Compound; Space group; Case; Method; Remark; Result; lab value
t-tellurium; -; -; PBE+D4; -; "shear modulus (Hill average) 24.52 GPa; Young's modulus (Hill average) 60.65 GPa; elastic constant C11 58.61 GPa; elastic constant C12 13.67 GPa; elastic constant C13 34.32 GPa; elastic constant C33 84.96 GPa"; shear modulus = 15.4 GPa, Young's modulus = 41 GPa, C11 = 32.7 GPa (single crystal, 295 K, sound velocity), C12 = 9 GPa (single crystal, 293 K, ultrasonic), C13 = 25.7 GPa (trigonal, single crystal, 298 K), C33 = 72.2 GPa (single crystal, 295 K, sound velocity)
magnesium zirconate; Amm2; -; LDA; -; calculated smallest direct gap 2.331 eV; -
Ga4AlN5; I-4; -; PBEsol; -; electron effective mass 0.20 electron masses; -
AlB2-type magnesium diboride; P6/mmm; -; PBEsol; -; volume 9 Å³ per atom; volume = 9.68 Å³/atom (diffraction)
MgCu6Zn; P4/mmm; (110) biaxial strain, ε = +0.8%; PBEsol+D3; -; calculated band gap 0.0 eV; -
rocksalt rubidium iodide; Fm-3m; -; PBE+D3(BJ); -; volume 49 Å³ per atom; volume = 49.47 Å³/atom (diffraction)
anatase (titanium dioxide); -; -; PBE; -; volume 12 Å³ per atom; volume = 11.37 Å³/atom (298 K, diffraction)
CdHgO2; P4/mmm; (001) biaxial strain, ε = +1.6%; MACE-MPA-0 (machine-learned potential); -; volume 15 Å³ per atom; unstrained CdHgO2 (C2/m): volume = 15.04 Å³/atom (diffraction)
Al3AsSb2; P3m1; -1% biaxial strain in the (10-10) plane; PBE; -; hole mass (harmonic mean over directions) 0.193 m_e; -
GeSi5N8; I-4; -; GFN1-xTB (tight binding); -; calculated band gap 3.7 eV; -
Sn3GeS2Se6; P-3m1; +0.8% biaxial strain in the (0001) plane; PBE+D3(BJ); -; strain normal to the (0001) plane -0.932 %; -
indium; I41/amd; -; r2SCAN+rVV10; -; calculated band gap 0.0 eV; In (I4/mmm): band gap = 0 eV (a metal, no gap)
Hg2SnF6; P-31m; -; r²SCAN; without LO-TO splitting; highest zone-center phonon 328 cm⁻¹; -
SnSi4C5; P3m1; at 6 GPa; PBE; -; volume 11 Å³ per atom; -
TaVN2; P-6m2; P-6m2 configuration, 33% heteroatomic pairs; r²SCAN; -; formation energy -1.1 eV per atom; -
half-Heusler TaFeSb; F-43m; under uniaxial strain of +3% in the [110] direction; PBE; -; "lowest optical phonon at the zone centre (negative if imaginary) 163.5 cm⁻¹; mean electronic relative permittivity 21.73; long-wavelength refractive index (mean over directions) 4.661"; -
Co2AgCu3; Pm; lattice parameters set to Pt2AgCu3 values; PBEsol; -; magnetic moment 0.6 μB per atom; -
RbMgF3; Pm-3m; -; LAK; doubtful; hole mass (harmonic mean over directions) 2.541 m_e; -
15R-silicon carbide; -; (0001) biaxial strain, ε = +2.4%; PBEsol; -; strain normal to the (0001) plane -0.477 %; -
VWB4; P-6m2; -; PBE; -; formation energy -0.5 eV per atom; -
B2 CoGa; Pm-3m; -3.6% uniaxial strain along [110], other dimensions held; PET-OMAD-S (machine-learned potential); -; lowest optical phonon at the zone centre (negative if imaginary) 231.6 cm⁻¹; -
HfSeTe; -; isolated sheet, isotropic in-plane strain of +1.5%; PW91; -; density of states within about 0.2 eV of the Fermi level 0.168 states/eV per atom; -
Fe3ZnSi6; R-3m; -; PBE; -; volume 14 Å³ per atom; -
InScAl2N4; P3m1; P = 3 GPa; PBE; -; "lowest optical phonon at the zone centre (negative if imaginary) 82.63 cm⁻¹; mean electronic relative permittivity 5.816"; -